As measured, LiTa3O8 (C2/c) has a volume of 11.41 Å³/atom (diffraction). According to DFT-HSE06, M-LiTa3O8 has a cell volume per atom of 11.5 Å³/atom.